MgCd$_2$Zn$_3$O$_6$ [R3] was studied in r2SCAN, where its computed bandgap equals 1.14 eV.

Ba$_2$AuSb [Fm$\bar{3}$m] was studied in HSE06, where its computed bandgap equals 0.98 eV.

Cd$_2$SnSiAs$_4$ [I$\bar{4}$2m] (+3.6% strain along the [100] axis, no transverse cell relaxation) was studied in vdW-DF-cx, where its computed bandgap equals 0.00 eV.

Within HSE06, PtS [P4$_2$/mmc] (under 3 GPa) is found to have a computed bandgap of 1.66 eV. Experimentally, PtS (P42/mmc) at ambient pressure has an optical gap of 1.4 eV (at an unstated temperature, by diffuse reflectance).

ordered In$_{0.5}$Ga$_{0.5}$S [Pmn2$_1$] (-2.4% [010] uniaxial strain) was studied in PBEsol (remark: doubtful: it relaxed to a cell whose proportions differ from the given one's by over 8%), where its computed bandgap equals 1.57 eV.

α-CaF$_2$ (+0.75% [110] uniaxial strain) was studied in CAM-B3LYP, where its computed bandgap equals 12.58 eV. In the lab, unstrained CaF2 (Fm-3m) shows a band gap of 11.8 eV.

Within HISS, Ag$_3$VTe$_4$ [P$\bar{4}$3m] (+2% biaxial strain parallel to (110), zero out-of-plane strain) (remark: doubtful: the k-points may have missed a band edge, or a crossing of bands) is found to have a computed bandgap of 1.54 eV.

Ga$_6$AlAs$_7$ [I$\bar{4}$m2] was studied in TM, where its computed bandgap equals 0.97 eV.

YZn$_2$Ga [Amm2] was studied in LDA, where its computed bandgap equals 0.00 eV.

Within HSE06, Ruddlesden-Popper Sr$_2$MnO$_4$ (+2.4% biaxial strain parallel to (100), zero out-of-plane strain) (remark: not the ground state) is found to have a computed bandgap of 0.98 eV.

Within PBEsol+SOC, rhombohedral LaFeO$_3$ (-2% [0001] uniaxial strain) is found to have a computed bandgap of 0.00 eV.

Within HSE06, GaAlPAs [R3m] (-3% strain along the [0001] axis, no transverse cell relaxation) is found to have a computed bandgap of 1.93 eV.

diamond (C) (shear strain of +1.12% between the [001] and [110] directions) was studied in HISS, where its computed bandgap equals 6.08 eV. In experiments on unstrained C (diamond, Fd-3m), the band gap is 5.4 eV (300 K).

Within TPSSh, ordered Mg$_{0.5}$Zn$_{0.5}$O [I4$_1$/amd] (under 5 GPa) is found to have a computed bandgap of 3.08 eV. Experiment gives Mg0.5Zn0.5O (alloy) a band gap of 4.5 eV (film).

Within HSE06, In$_4$SnO$_8$ [C2/m] is found to have a computed bandgap of 2.73 eV.

anti-CdI2-type Ti$_2$O (+2% strain along the [1$\bar{1}$00] axis, no transverse cell relaxation) was studied in HISS, where its computed bandgap equals 0.00 eV.

Within HISS, Lu$_2$In$_2$S [R$\bar{3}$m] (constrained to the Sc$_2$In$_2$S lattice) is found to have a computed bandgap of 0.00 eV.

Ba$_2$CdCaSe$_4$ [P2/m] was studied in HISS, where its computed bandgap equals 2.71 eV.

Within HSE06+D3, ScSeF [C2/m] (+0.75% biaxial strain in the (001) plane) is found to have a computed bandgap of 2.72 eV.

Pt$_2$RhCu$_3$ [P4/mmm] was studied in PBEsol+DMFT, where its computed bandgap equals 0.00 eV.

La$_2$OCl [R$\bar{3}$m] was studied in LDA (VWN), where its computed bandgap equals 0.00 eV.

Within HSE06, Pb3Sn2S2Se3 [R3m] (-1% biaxial strain in the (11-20) plane) is found to have a computed bandgap of 0.22 eV.

Within HSEsol, NiCuSb$_2$ [P$\bar{3}$m1] (+2% equibiaxial strain in (11$\bar{2}$0)) is found to have a computed bandgap of 0.00 eV.

ZrPtNi$_4$ [F$\bar{4}$3m] (under 5 GPa) was studied in PBEsol, where its computed bandgap equals 0.00 eV.

Within HSE06@PBE, InB3N4 [P-43m] is found to have a computed bandgap of 4.70 eV.

zinc-blende CdS [F$\bar{4}$3m] (shear strain of +4.5% between the [001] and [110] directions) was studied in PBEsol, where its computed bandgap equals 0.92 eV. In the lab, unstrained CdS (sphalerite, F-43m) shows a band gap of 2.42 eV (298 K).

Cu3SbSe4 [I-42m] was studied in HISS (remark: doubtful), where its computed bandgap equals 0.80 eV. As measured, it has a band gap of 0.31 eV (298 K).

pyrite-type OsO$_2$ was studied in vdW-DF3-opt2, where its computed bandgap equals 0.00 eV.

Cs2Rb6TeSe3 [Fmm2] was studied in HSE06, where its computed bandgap equals 2.53 eV.

Within HSE06, CdZn7Se2Te6 [Pmm2] (-1.6% biaxial strain in the (010) plane) is found to have a computed bandgap of 1.89 eV.

Within LDA, MgTi$_2$Rh [P4mm] (under 6 GPa) is found to have a computed bandgap of 0.00 eV.

MgZnGe [F$\bar{4}$3m] was studied in GAM, where its computed bandgap equals 0.00 eV.